Calculated properties

Compound, Symmetry, Case, experimental value, Functional, Remark, Result
demicheleite-(Cl) (bismuth thiochloride), -, -3% uniaxial strain along [010], "unstrained BiSCl (SbSI type, Pnma): band gap = 1.89 eV", DFT (LDA), -, calculated smallest direct gap 1.880 eV
Mg2PI, "R3m, No. 160", -, -, GW (G0W0 from PBE), -, calculated smallest direct gap 2.191 eV
Pd6Si2Ge, P-62c, -, -, SevenNet-0 (machine-learned potential), -, Hill shear modulus 25.40 GPa; Hill Young's modulus EH 72.40 GPa; ω_max(Γ) of the simulation cell 358.6 cm-1; energy relative to the ordered P-6 structure 7.403 meV/atom; Hill-averaged Poisson ratio 0.425; isotropic aggregate VP 4.540 km s⁻¹
ordered LiTa0.5Nb0.5O3, "R3, No. 146", "+2% uniaxial strain along [0001], other dimensions held", -, DFT-PBE, -, harmonic mean of the directional hole effective masses 1.843 m0; strain energy per atom 2.952 meV/atom; uniaxial tensile stress (negative in compression) 4.310 GPa
ZrSi7C8, "P3m1, No. 156", -, -, DFT-PBE, -, cell volume per atom 11.2 A^3/atom
AuCuSn8, "C222, No. 21", -1.6% uniaxial strain along [010], -, DFT-PBE, -, strain energy per atom 0.999 meV/atom; uniaxial tensile stress (negative in compression) -0.734 GPa
ordered Ga0.2Al0.8As, "Cm, No. 8", -, -, DFT-PBEsol, -, cell volume per atom 22.9 A^3/atom
AgCuCl2, P3m1, -2.4% biaxial strain in the (0001) plane, -, PET-OMat-S (machine-learned potential), -, lowest zone-center optical phonon frequency (negative if imaginary) 21.11 cm-1
Li8Se3O, "Pm-3m, No. 221", -, -, RPBE, without LO-TO splitting, highest phonon wavenumber at q = 0 (without LO–TO splitting) 515 cm-1
LiPdAl2, Fm-3m, -, -, optB88-vdW, -, calculated bandgap energy 0.00 eV
Ga2NP, "P-3m1, No. 164", -, -, r2SCAN+rVV10, -, N(E) within ~0.2 eV of EF 0.311 states/eV per atom; average vF 9.467 10⁵ m/s
In2NP, "P3m1, No. 156", -, -, DFT-PBE, -, formation energy from the elements 0.09 eV/atom
PbSc4Te7, P-3m1, -, -, DFT-PBE, -, electron band mass 0.75 m0
BiVO4 (bismuth vanadium tetraoxide), "Cmmm, No. 65", -, -, PET-MAD-S 1.6 (machine-learned potential), -, Hill shear modulus 60.86 GPa; Hill Young's modulus EH 161.6 GPa
ordered Al0.25Ga0.75Sb0.25P0.75, "R3m, No. 160", -, -, GFN1-xTB (tight binding), -, lowest zone-center optical phonon frequency (negative if imaginary) 66.47 cm-1
MgZnSSe, P3m1, -, -, HSE06@PBE, -, calculated bandgap energy 2.87 eV
NiCu7, "Fm-3m, No. 225", -, -, DFT-PBEsol, -, calculated bandgap energy 0.00 eV
CoPt2Si6, P-3m1, -, -, DFT-PBEsol, -, cell volume per atom 14.7 A^3/atom
anatase-type SnO2, I41/amd, -, SnO2 (P42/mnm): band gap = 3.6 eV (n-type), GW (G0W0 from PBE), -, calculated bandgap energy 3.50 eV
wurtzite copper monochloride, -, -3% biaxial strain in the (0001) plane, unstrained CuCl (P63mc): volume = 21.25 Å³/atom (diffraction), DFT-PBEsol, -, cell volume per atom 18.1 A^3/atom
InGaAs2, P3m1, -1.5% biaxial strain in the (11-20) plane, -, DFT-PBE, -, strain energy per atom 4.459 meV/atom; mean in-plane normal stress in the tension-positive convention -1.709 GPa
ordered Zr0.5Hf0.5O2, "P-4m2, No. 115", +1% biaxial strain in the (001) plane, -, PET-OMat-S (machine-learned potential), without LO-TO splitting, highest phonon wavenumber at q = 0 (without LO–TO splitting) 621 cm-1
pyrochlore bismuth tin oxide, -, -, -, DFT-PBEsol, -, cell volume per atom 13.6 A^3/atom
Zr2CN, "R-3m, No. 166", -, -, DFT (r2SCAN), doubtful: it includes the strain energy of another functional's geometry, energy relative to the ordered P-3m1 structure -31.82 meV/atom
ordered In0.75Ga0.25N, "P3m1, No. 156", -, -, DFT-PBEsol, -, lowest zone-center optical phonon frequency (negative if imaginary) 63.40 cm-1
Pt3Cd3Zn2, Pmm2, -, -, DFT-PBEsol, -, ρ_calc 13.54 g/cm^3; average nearest-neighbor distance ⟨dNN⟩ 2.780 Å; lattice constant a 4.489 Å; b lattice parameter 5.701 Å; c-axis length 5.049 Å; average first-shell bond length around the Zn site 2.792 Å
ordered Ba0.5Sr0.5Hf0.5Ti0.5O3, "Pmmm, No. 47", +1% biaxial strain in the (100) plane, -, HSE03, -, calculated smallest direct gap 3.757 eV
CaTaO3, "Pm-3m, No. 221", -, -, DFT (r2SCAN), -, cell volume per atom 12.8 A^3/atom
CsKNO8Br, "I-4m2, No. 119", -, -, DFT (LDA), -, cell volume per atom 15.8 A^3/atom
KPd2As2, "P4/mmm, No. 123", -, -, DFT-PBE, without LO-TO splitting, highest phonon wavenumber at q = 0 (without LO–TO splitting) 203 cm-1
HfTi3O8, Cm, -0.75% biaxial strain in the (001) plane, -, DFT-PBE, -, cell volume per atom 12.8 A^3/atom
MnBiS2Cl, C2/m, +2% biaxial strain in the (001) plane, -, PBE+U, -, largest atomic spin magnetic moment 4.555 μB